DFT results

With r2SCAN, we obtain for LiSi (lithium monosilicide) [I4$_1$/a] a mean atomic volume of 15.6 Å³ per atom. In experiments on it, the volume is 15.70 Å³/atom (293 K, diffraction).